Calculated properties

Cu2La3 (space group R-3, No. 148) by DFT-r2SCAN → volume 27.4 Å³/atom
InAs3Se6 (space group P21/m) by r2SCAN+rVV10 → density 5.34 g/cm³, energy above competing phases 23 meV/atom, cohesive energy 3.05 eV/atom
MgRuO4 (space group P2/c), u: 1.9, j: 0.29, bands: r2scan, kelvin: 600 by r2SCAN+DMFT on the frontier bands at 600 K with U = 1.9 eV and J = 0.29 eV → instantaneous local moment along one axis by DMFT on the frontier bands 1.93 μB
AgIn5Te8 (space group P-42m) by Boltzmann equation in r2SCAN+rVV10 → share of the lattice thermal conductivity that is tunnelling between modes at 300 K by the Boltzmann equation in r2SCAN 4.57 %, ratio of the lattice thermal conductivity in r2SCAN with dispersion forces at 300 K in the best direction to that in the worst 2.07, lattice thermal conductivity in r2SCAN with dispersion forces at 300 K in the worst direction 1.06 W/(m K), mean width of the phonons, as a share of their frequency, in r2SCAN with dispersion forces at 300 K 1.7 %, mean lattice thermal conductivity at 300 K by the Boltzmann equation in r2SCAN 1.82 W/(m K); vs measured: thermal conductivity 1.08 W/(m K) (polycrystal, 295 K, laser flash)
B2 AlSc (space group Pm-3m, No. 221) by DFT-r2SCAN → net magnetic moment 0.00 μB/atom
Hf3Ni3Sb4 (space group I-43d) by DFT-r2SCAN → formation energy -0.60 eV/atom
SnInTe (space group R-3m, No. 166) by r2SCAN+rVV10 → net magnetic moment 0.00 μB/atom
scandium pyrogermanate (Sc2Ge2O7) (space group Fd-3m, No. 227) by r2SCAN+rVV10 → formation energy -2.85 eV/atom
TiBaTeO6 (space group P312, No. 149) by DFT-r2SCAN → lattice thermal conductivity in its best direction at 300 K by the Boltzmann equation in r2SCAN 5.87 W/(m K)
Y2Zr3Si4 (space group P21/c) by phonons alone in r2SCAN, at 300 K → mean free path of electrons at 300 K in r2SCAN 3.8 nm
CdBaSe2 (space group Pnma, No. 62) by AMSET without the carriers' screening of phonons (r2SCAN's bands fitted to HSE06's, with spin-orbit coupling) → mobility of holes at 600 K by AMSET 3 cm²/(V s), peak power factor with holes at 600 K by AMSET 4.8 μW/(cm K²), Seebeck coefficient with 10¹⁹ holes per cm³ at 600 K by AMSET 479 μV/K, peak figure of merit with holes at 600 K for an assumed lattice 0.24, mobility of holes at 600 K by AMSET along the second-best axis 0.0 cm²/(V s), rate at which polar phonons scatter holes in the pure crystal at 600 K 766.7 per ps
CoY2BaO5 (space group Immm, No. 71) by r2SCAN+U → formation energy -3.14 eV/atom
Rb2Ge2S5 (space group C2/c) by r2SCANh (remark: without LO-TO splitting) → highest zone-center phonon frequency 480 cm-1
gallium nitride (GaN) by a fit to the RPA's screening (on r2SCAN's bands) → inverse range of the screening 1.42 Å⁻¹
Al2CuAgS4 (space group I-4, No. 82) by DFT-HSE06 → net magnetic moment 0.00 μB/atom
Er2NiSn6 (space group Cmmm), (131) surface, no spin by DFT-r2SCAN → work function 4.08 eV
BeZn3S4 (space group I-42m, No. 121) by evGW0 from r2SCAN → least direct gap by evGW0 4.61 eV
GaHo4Se3 (space group I4/mmm, No. 139) by r2SCAN+rVV10 → formation energy -1.79 eV/atom
In3CuP2S2 (space group Fmm2, No. 42) by DFT-r2SCAN → volume 23.6 Å³/atom
Ga2SiO5 (space group P-1, No. 2) by DFT-r2SCAN → volume 10.0 Å³/atom
ZrSc3N4 (space group Cmmm, No. 65) by DFT-r2SCAN → product of λ and the phonons' mean square energy in r2SCAN, with any correction for spin-orbit coupling 777 meV², logarithmic mean energy of the phonons that couple in r2SCAN, with any correction for spin-orbit coupling 46.9 meV
MoGd2O6 (space group P2_12_12_1, No. 19) by DFT-r2SCAN → volume 13.4 Å³/atom
LiGaO2 (space group Pna21) by r2SCAN+rVV10 → net magnetic moment 0.00 μB/atom
K2WO4 (space group C2/m) by r2SCAN+U → density 4.23 g/cm³, energy above competing phases -97 meV/atom; vs measured: density 4.208 g/cm³ (monoclinic)
Co6MnAs4 (space group P-6m2, No. 187) by DFT-r2SCAN → bulk modulus 168 GPa
BiSr4I5 (space group C2/m, No. 12) by r2SCAN+rVV10 → volume 44.0 Å³/atom
MoO(PO4) (space group Cc), temperature: 300 by Boltzmann equation in PBEsol (remark: without scattering by spins) → mean lattice thermal conductivity at 300 K by the Boltzmann equation in PBEsol 4.16 W/(m K), lattice thermal conductivity in its worst direction at 300 K by the Boltzmann equation in PBEsol 2.44 W/(m K), ratio of the best direction's lattice thermal conductivity to the worst's at 300 K by the Boltzmann equation in PBEsol 2.49
γ-copper(I) bromide (space group F-43m, No. 216) by DFT-r2SCAN → density 5.27 g/cm³, energy above competing phases 48 meV/atom, cohesive energy 2.94 eV/atom; vs measured: density 5.1 g/cm³, cohesive energy 557 kJ/mol (heats of formation)
CdMg2O3 (space group P-3m1, No. 164) by r2SCAN+rVV10 → volume 10.5 Å³/atom
IrRh8 (space group I4/mmm, No. 139) by DFT-r2SCAN → net magnetic moment 0.00 μB/atom
lithium orthotantalate (Li3TaO4) (space group P2/c, No. 13) by DFT-r2SCAN → density 5.93 g/cm³, energy above competing phases -25 meV/atom, cohesive energy 5.72 eV/atom
ScMgSn (space group I4/mmm) by DFT-r2SCAN → formation energy -0.53 eV/atom